Simulation summary

Calculations on MnW2Co3Pt3Ni3 [P-1] with HSE yield a computed band gap of 0.0 eV.
With HSE, we obtain for chalcopyrite ZnSnP<sub>2</sub> [I-42d, No. 122] a computed band gap of 1.7 eV. Experiment gives it a band gap of 1.6 eV (chalcopyrite).
With rVV10, we obtain for monoclinic LiH<sub>3</sub>SO [C2/m, No. 12] (remark: doubtful: the cell and its end members may not have kept one structure) an energy of mixing from LiH3O2 and LiH3S2 in the C2/m structure of 70.79 meV/atom.
With r²SCAN, we obtain for tetragonal MgCuGa [I4mm, No. 107] a formation energy of -0.1 eV/atom.
With GGA-PBEsol, we obtain for monoclinic RbNaMgO<sub>2</sub> [C2/c, No. 15] (pressurized to 20 GPa) a lowest optical phonon at the zone centre (negative if imaginary) of 75.87 cm⁻¹, a mean electronic relative permittivity of 3.137 and a long-wavelength refractive index (mean over directions) of 1.771.
With GGA-PBEsol, we obtain for half-Heusler LuNiSb (pressurized to 2 GPa) a computed smallest direct gap of 1.260 eV.
With GGA-PBEsol, we obtain for rhombohedral In<sub>7</sub>As<sub>2</sub>Sb<sub>5</sub> [R3m, No. 160] (under uniaxial strain of -1.5% in the [11-20] direction) a lowest optical phonon at the zone centre (negative if imaginary) of 19.80 cm⁻¹.
With r²SCAN+SOC, we obtain for hexagonal Zr<sub>3</sub>Ti<sub>3</sub>Sn<sub>2</sub>P [P-62m, No. 189] (in the unit cell of Zr<sub>3</sub>Ti<sub>3</sub>Ge<sub>2</sub>P) a density of states within about 0.2 eV of the Fermi level of 0.309 states/eV per atom.
With r²SCAN+rVV10, we obtain for tetragonal PtNiSi [P4<sub>2</sub>/mmc, No. 131] a density of states within about 0.2 eV of the Fermi level of 0.342 states/eV per atom, a Drude plasma energy (mean over directions) of 6.104 eV, a Drude plasma energy (in the basal plane) of 5.270 eV, a Drude plasma energy (along c) of 7.498 eV, a resistivity times mean free path, ρλ (mean over directions) of 11.07 10⁻¹⁶ Ω m² and a resistivity times mean free path, ρλ (in the basal plane) of 16.50 10⁻¹⁶ Ω m².
With r²SCAN, we obtain for tetragonal CaAg<sub>2</sub>GaGe [I4mm, No. 107] a lowest optical phonon at the zone centre (negative if imaginary) of 60.91 cm⁻¹.
With GGA-PBEsol, we obtain for orthorhombic Ta<sub>7</sub>Mo [Cmmm, No. 65] a volume of 17 Å³/atom.
With HSE, we obtain for Pt3Cd [Pm-3m] (on the lattice of Pt3Ag) a density of states within about 0.2 eV of the Fermi level of 0.764 states/eV per atom.
With rev-vdW-DF2, we obtain for Zn5S4Te [R3m] (at 4.5 GPa) a computed smallest direct gap of 0.216 eV.
With GGA-PBEsol, we obtain for trigonal SrZrSO<sub>6</sub> [P312, No. 149] a volume of 13 Å³/atom.
With r²SCAN+SOC, we obtain for hexagonal V<sub>3</sub>Ag<sub>4</sub> [P6/mmm, No. 191] (in the unit cell of V<sub>3</sub>Pd<sub>4</sub>) a density of states within about 0.2 eV of the Fermi level of 0.786 states/eV per atom.
Calculations on monoclinic Pb<sub>4</sub>Se<sub>2</sub>TeS [Cm, No. 8] with HSE yield a mean distance from Te to its 6 nearest neighbours of 3.206 Å and a mean distance from S to its 6 nearest neighbours of 3.023 Å.
Calculations on hexagonal AlCd [P-6m2, No. 187] (1/1 superlattice) with PET-MAD-S 1.6 (machine-learned potential) yield a volume of 19 Å³/atom.
Calculations on orthorhombic SrO<sub>4</sub>Br<sub>2</sub> [Ccce, No. 68] (in the unit cell of SrO<sub>4</sub>Cl<sub>2</sub>) with vdW-DF-cx (remark: doubtful: it relaxed to a cell whose proportions differ from the given one's by over 8%) yield a lowest optical phonon at the zone centre (negative if imaginary) of 51.16 cm⁻¹.
Calculations on triclinic CdHg<sub>3</sub>Zn<sub>2</sub>Se<sub>6</sub> [P1, No. 1] with Stillinger-Weber (force field) yield a bulk modulus of 56 GPa.
Calculations on tetragonal ZrAgGa<sub>2</sub> [P4/mmm, No. 123] with DFT-LDA yield a density of states within about 0.2 eV of the Fermi level of 0.348 states/eV per atom and a mean Fermi velocity of 6.355 10⁵ m/s.
Calculations on SrMgCo2Si2 [P-3m1] with HSE yield a net magnetic moment of 0.6 μB/atom.
With HSE, we obtain for tetragonal BaZrPb<sub>2</sub>O<sub>6</sub> [P4mm, No. 99] a volume of 15 Å³/atom.
Calculations on Al3TaO7 [C2221] with MACE-MPA-0 (machine-learned potential) yield a lowest optical phonon at the zone centre (negative if imaginary) of -251.8 cm⁻¹.
Calculations on tetragonal ScNaTe<sub>2</sub> [P-42<sub>1</sub>m, No. 113] with HSE yield a volume of 29 Å³/atom.
Calculations on trigonal PdAuNiSn [P3m1, No. 156] with MACE-MPA-0 (machine-learned potential) yield a lowest optical phonon at the zone centre (negative if imaginary) of 74.54 cm⁻¹.
With GGA-PBEsol, we obtain for tetragonal TiNbMoAl [P4mm, No. 99] a phonon-limited resistivity at 300 K of 23 μΩ cm.
With HSE06+D3(BJ), we obtain for monoclinic HfSnS<sub>4</sub> [P2/m, No. 10] a computed band gap of 0.7 eV.
Calculations on GaPbO3 [P-31m] with GW (G₀W₀@HSE06) (remark: doubtful) yield a computed band gap of 1.0 eV.
Calculations on Ge3S5Se [Cm] with HSE06+D3(BJ) yield a computed smallest direct gap of 1.019 eV and a hole mass (harmonic mean over directions) of 0.452 m_e.
With HSE, we obtain for MgCdSe2 [R3m] a computed smallest direct gap of 2.295 eV.
With TPSS, we obtain for rhombohedral Ga<sub>4</sub>AlAsSb<sub>4</sub> [R3m, No. 160] (remark: doubtful: it includes the strain energy of another functional's geometry) a formation energy of -0.2 eV/atom.
With SOGGA, we obtain for hexagonal CaPtSi<sub>2</sub> [P6<sub>3</sub>/mmc, No. 194] a formation energy of -0.8 eV/atom.